Calculated properties

compound & space group & case & theory & remark & result & experiment \\
\hline
tetragonal AuSr2LiO4 & P4/mmm & - & DFT (PBEsol) & - & theoretical Eg (direct) 1.352 eV & - \\
orthorhombic PdHf & Pmma & - & HSE06 hybrid DFT & - & cell volume per atom 18.4 Å³/atom & - \\
monoclinic AgAu2Cu2 & C2/c & +1.5% biaxial strain in the (001) plane & EAM (force field) & - & energy relative to the unstrained structure 4.251 meV atom⁻¹; mean in-plane stress (negative in compression) 2.888 GPa & - \\
trigonal ordered Mg0.25Zn0.75Se0.5Te0.5 & P3m1 & - & PBEsol+D3 & doubtful: it includes the strain energy of another functional's geometry & formation enthalpy -0.55 eV atom⁻¹ & - \\
orthorhombic ordered Ta2W0.5Mo0.5Ru & Amm2 & - & r2SCAN meta-GGA & - & lattice constant a 3.183 Å; b-axis length 6.382 Å; lattice parameter c 12.74 Å; crystallographic density Dx 15.46 g/cm³; mean NN distance 2.752 Å & - \\
CaTa2O6 & P4/mmm & on the lattice of SrTa2O6 & DFT (PBEsol) & without LO-TO splitting & maximum zone-center phonon frequency (no LO-TO splitting) 875 cm-1 & - \\
rhombohedral CuAlRu2 & R-3m & - & PET-OMat-S (machine-learned potential) & - & formation enthalpy -0.02 eV atom⁻¹ & - \\
monoclinic ordered Cs0.4Li0.6I & C2/m & at 6 GPa & r2SCAN meta-GGA & - & static dielectric constant κ 6.5 & - \\
monoclinic Ca4O3F2 & C2/m & - & DD-RSH-CAM & - & theoretical Eg (direct) 7.975 eV & - \\
spinel titanium(IV) sulfide & - & - & r2SCAN meta-GGA & - & cell volume per atom 19.7 Å³/atom & TiS2 (C2/m): volume 39.12 Å³/atom (diffraction) \\
trigonal Bi4SnS7 & P-3m1 & +1.2% uniaxial strain along [11-20] & HSE06 hybrid DFT & - & theoretical band gap Eg 1.05 eV & - \\
monoclinic MgSbO2F & P21/m & +1% uniaxial strain along [001] & BEEF-vdW & - & cell volume per atom 14.4 Å³/atom & - \\
rhombohedral AlIn4N2Sb3 & R3m & - & DFT-LDA & doubtful & average DOS within approximately ±0.2 eV of the Fermi level 0.233 states/eV per atom & - \\
hexagonal Ca3NBi & P63/mmc & - & r2SCAN meta-GGA & - & min. optical phonon freq. at Γ (imag. as negative) 51.31 cm-1 & - \\
rock-salt barium monoxide & Fm-3m & - & DFT (PBEsol) & - & cell volume per atom 20.7 Å³/atom & - \\
MnCu2Al & Fm-3m & on the lattice of MnNi2Al & TPSS & - & total magnetic moment per atom 0.85 Bohr magnetons per atom & unstrained MnCu2Al (L2_1, Fm-3m): saturation moment per atom 1.03 μB \\
triclinic ordered CuGa0.5Al0.5SeS & P1 & - & r2SCAN+D3(BJ) & - & theoretical band gap Eg 1.31 eV & - \\
tetragonal Al4Zn3Y & P4/mmm & - & r2SCAN+SOC & - & cell volume per atom 17.9 Å³/atom & - \\
cubic ZrYF6 & Fm-3m & +1% uniaxial strain along [110] & HSE06 hybrid DFT & - & average DOS within approximately ±0.2 eV of the Fermi level 0.553 states/eV per atom; energy relative to the unstrained structure -9.483 meV atom⁻¹; tension-positive uniaxial stress -0.634 GPa & - \\
monoclinic AuRbO2 & C2/m & - & r2SCAN meta-GGA & - & lowest photon energy hν with α ≥ 10 μm⁻¹ 3.479 eV; R at 589 nm 15.08 %; refractive index n (λ = 589 nm) 2.269; extinction coefficient at 589 nm 0.031; refractive index n (λ = 193 nm) 1.757; extinction coefficient at 193 nm 0.963 & - \\
monoclinic Zn2CaPI3 & Pm & - & DFT (PBEsol) & - & static dielectric constant κ 10.3 & - \\
tetragonal AlZn2AgO4 & I-42m & - & HLE16 & - & effective mass of electrons 0.38 m0 & - \\
tetragonal Al4RhCaSi2 & P4/mmm & - & MS2 & - & average DOS within approximately ±0.2 eV of the Fermi level 0.174 states/eV per atom & - \\
tetragonal B2PAs & P-4m2 & -1.2% uniaxial strain along [100] & rMS-RPBEl & - & energy relative to the unstrained structure 2.091 meV atom⁻¹; tension-positive uniaxial stress -4.301 GPa & - \\